hybrid DFT (HSE06) predicts that Na2ThF6 [P321] has a calculated min. direct gap of 9.17 eV.

hybrid DFT (HSE06) predicts that PmRbF4 [P4/mmm] (remark: 4f levels left out) has a calculated min. direct gap of 8.84 eV.

hybrid DFT (HSE06) gives SnCaSe2 [R-3m] a calculated min. direct gap of 1.44 eV.

hybrid DFT (HSE06) gives ScK3Br6 [P21/c] a calculated min. direct gap of 4.86 eV, a ρ_calc of 3.02 g cm⁻³ and a decomposition energy ΔEd (compound minus competing phases) of -18 meV per atom.

hybrid DFT (HSE06) gives ZnInAlSe4 [I-4] a calculated min. direct gap of 2.55 eV.

DFT (r2SCAN) predicts that Ac2GdLaO6 [C2/m] has a calculated min. direct gap of 3.98 eV.

r2SCAN+rVV10 gives MoUO6 [P-1] a calculated min. direct gap of 1.60 eV.

hybrid DFT (HSE06) gives KSbF6 [P42/mcm] a calculated min. direct gap of 7.72 eV.

hybrid DFT (HSE06) gives GeO [Pnma] a calculated min. direct gap of 2.42 eV.

hybrid DFT (HSE06) gives BaZnGeO4 [P63] a calculated min. direct gap of 4.89 eV.

hybrid DFT (HSE06) predicts that ZrCs2F6 [P-3m1] has a calculated min. direct gap of 9.22 eV.

r2SCAN+U predicts that FeBaO4 [I41/amd] has a calculated min. direct gap of 1.81 eV.

hybrid DFT (HSE06) gives CrSr3N4 [Pbca] a calculated min. direct gap of 2.55 eV.

hybrid DFT (HSE06) predicts that InZnIO6 [P321] has a calculated min. direct gap of 2.99 eV.

hybrid DFT (HSE06) gives Zn2HgF6 [Pbcn] a calculated min. direct gap of 4.31 eV.

r2SCAN+rVV10 predicts that ZrBiH [P-6m2] has a calculated min. direct gap of 0.12 eV.

hybrid DFT (HSE06) gives In3ScBa2O8 [P21/c] a calculated min. direct gap of 4.19 eV.

DFT (r2SCAN) gives ZrDy2S5 [Pnma] (remark: 4f levels left out) a calculated min. direct gap of 1.53 eV.

hybrid DFT (HSE06) gives beta-GaO2H [Pmn21] a calculated min. direct gap of 5.20 eV. When GaO2H (Pnma) is measured, the band gap is 4.9 eV (nanostructure, UV-vis absorption).

hybrid DFT (HSE06) predicts that LaPaO4 [P4/mmm] has a calculated min. direct gap of 4.12 eV.

hybrid DFT (HSE06) predicts that ZrNa2Cl6 [R-3] has a calculated min. direct gap of 4.94 eV.

DFT (r2SCAN) predicts that CdSrClF3 [P4/nmm] has a calculated min. direct gap of 3.35 eV.

hybrid DFT (HSE06) predicts that InNaGeO4 [Pnma] has a calculated min. direct gap of 4.12 eV.

hybrid DFT (HSE06) gives PbI2 [P63/mmc] a calculated min. direct gap of 3.02 eV. In experiments on PbI2 (P-3m1), the band gap is 2.32 eV (298 K, direct).